Q: What does rVV10 give for C7H6N2 in P21 (at 0.5 GPa)?
A: The electron effective mass m* is 2.80 m_0.

Q: What does DFT-HSE06 give for SrRuCuZn in R3m, rhombohedral?
A: The electronic DOS in a window of about ±0.2 eV centered on the Fermi energy is 0.391 states/eV per atom, the Hill-averaged shear modulus GH is 25.45 GPa, the Young's modulus (Voigt–Reuss–Hill average) is 67.32 GPa, the elastic stiffness coefficient c11 is 145.5 GPa, the elastic stiffness coefficient c12 is 73.68 GPa and the elastic stiffness coefficient c13 is 16.32 GPa.

In the lab, unstrained Bi2O2Se (I4/mmm) shows a hole mass of 0.3 m_e (single crystal, transverse, ARPES).
Q: What does DFT-r2SCAN give for Bi2O2Se in I4/mmm (+1.5% uniaxial strain along [100], other dimensions held)?
A: The hole effective mass (harmonic mean over directions) is 0.515 m_0, the strain energy is 2.190 meV atom⁻¹ and the uniaxial stress σ (positive in tension) is 2.458 GPa.

Q: What does r2SCAN+rVV10 give for Ni2Se3 in R-3m?
A: The formation energy is -0.29 eV per atom.

Q: What does r2SCAN+D3(BJ)-ATM give for LaY4 in Cmmm?
A: The average volume per atom is 33.5 A^3/atom.

Task: estimate the DFT-PBEsol result for Rh7Al in Fm-3m, cubic.
Answer: B0 274 GPa

Q: What does DFT-PBEsol give for LaLuGeN2O2 in P3m1, trigonal?
A: The theoretical band gap Eg is 1.39 eV.

Task: estimate the SevenNet-0 (machine-learned potential) result for Mg2Zn3Se3Te2 in R3m, rhombohedral.
Answer: Hill-averaged shear modulus GH 18.16 GPa, Young's modulus (Voigt–Reuss–Hill average) 48.19 GPa, elastic stiffness coefficient c11 74.13 GPa, elastic stiffness coefficient c12 33.75 GPa, elastic stiffness coefficient c13 29.93 GPa and elastic stiffness coefficient c33 81.78 GPa

Q: What does DFT-PBEsol give for KAgCdS2 in P2/c, monoclinic?
A: The formation energy is -0.65 eV per atom.

Task: estimate the DFT-r2SCAN result for ThCuPO in P4/nmm, tetragonal (+2% equibiaxial strain in (110), other strain components zero).
Answer: theoretical band gap Eg 0.00 eV

Q: What does DFT-PBEsol give for Sn7SSe5Te in R3m, rhombohedral (remark: doubtful: the gap is so narrow that the bands may be inverted)?
A: The hole effective mass (harmonic mean over directions) is 0.133 m_0.

Task: estimate the DFT-PBEsol result for Nb3C4 in Immm.
Answer: average volume per atom 10.2 A^3/atom

Task: estimate the DFT-r2SCAN result for RaMoF6 in R-3m, rhombohedral (ε_biax = -1% in the (11-20) plane).
Answer: average volume per atom 15.6 A^3/atom

Task: estimate the WC result for Ta3MoN2 in P3m1.
Answer: electronic DOS in a window of about ±0.2 eV centered on the Fermi energy 0.516 states/eV per atom

Task: estimate the TM result for C10H22Cl4Se2Sn in C2/c, monoclinic (at 1 gigapascals).
Answer: theoretical band gap Eg 3.15 eV

In experiments on CdGa2S2Se2 (phase not stated), the band gap is 2.67 eV (300 K, direct, absorption).
Q: What does evGW0@r2SCAN give for CdGa2S2Se2 in P1, triclinic?
A: The theoretical band gap Eg is 3.14 eV.

Task: estimate the DFT-r2SCAN result for Ag3Sn in P63/mmc, hexagonal.
Answer: electronic DOS in a window of about ±0.2 eV centered on the Fermi energy 0.258 states/eV per atom and energy relative to the Pmmn phase 7.87 meV atom⁻¹

Q: What does PBEsol+DMFT give for HfZrV2Se8 in P2/m, monoclinic (at 3 gigapascals)?
A: The largest local d moment surviving at long times in the paramagnet is 0.903 Bohr magnetons, the largest instantaneous d-electron local moment is 1.992 Bohr magnetons and the quasiparticle mass renormalisation is 1.808.

Task: estimate the Stillinger-Weber (force field) result for Cd4Hg6TeS3Se6 in Pm, monoclinic.
Answer: B0 54 GPa

Task: estimate the GW (G0W0@HSE06) result for ZrS2 in P63mc, hexagonal.
Answer: theoretical Eg (direct) 2.865 eV

Q: What does DFT-r2SCAN give for Ta2W6NbMo in Amm2, orthorhombic?
A: The formation energy is -0.07 eV per atom.

Task: estimate the DFT-r2SCAN result for NaLi2AcP2 in P-3m1, trigonal.
Answer: average volume per atom 20.3 A^3/atom

Task: estimate the DFT-HSE06 result for FeNiF6 in R-3, rhombohedral (at 2 gigapascals).
Answer: magnetic moment per atom 0.75 μ_B/atom

Q: What does DFT-HSE06 give for In6TaVO8 in Pmm2 (-1.6% biaxial strain in the (001) plane)?
A: The theoretical band gap Eg is 1.80 eV.